Computed values

Calculations on alumotantite (AlTaO₄) (temperature: 300) with Boltzmann equation in the hybrid HSE06 yield an average κL at 300 K (HSE06, BTE) of 11.22 W m⁻¹ K⁻¹, a κL along the lowest-κL direction (HSE06, 300 K) of 7.50 W m⁻¹ K⁻¹, a κL,max/κL,min at 300 K (HSE06, BTE) of 1.83, a HSE06 mean relative line width of the phonon modes at 300 K from the Peierls-Boltzmann equation of 1.25 % and a κC/(κP + κC) at 300 K (phonon BTE, HSE06) of 5.78 %. As measured, AlTaO4 (C2/m) has a thermal conductivity of 3.9 W/(m K) (polycrystal, 94.5% dense, 298 K, laser flash with DSC heat capacity).

Calculations on BaMgTe₂O₇ in Ama2 with DFT (r2SCAN) yield a r2SCAN electronic dielectric constant of 3.80.

Calculations on intermetallic MgZn₃ in Pm3̄m with DFT (r2SCAN) yield a net transport spin polarization along the majority-spin direction of 0.00 %, a lowest Drude plasma frequency in any crystal direction of 9.84 eV, a largest principal plasma frequency of 9.84 eV, a bulk resistivity times mean free path, ρ0λ of 7.3 10⁻¹⁶ Ω m², a best-axis resistivity scaling figure of merit ρ0 × λ of 7.3 10⁻¹⁶ Ω m² and a highest ρλ among the transport axes of 7.3 10⁻¹⁶ Ω m².

Calculations on ZrAsTe in C2/m with DFT (r2SCAN) yield a net magnetic moment μ of 0.00 μB per atom.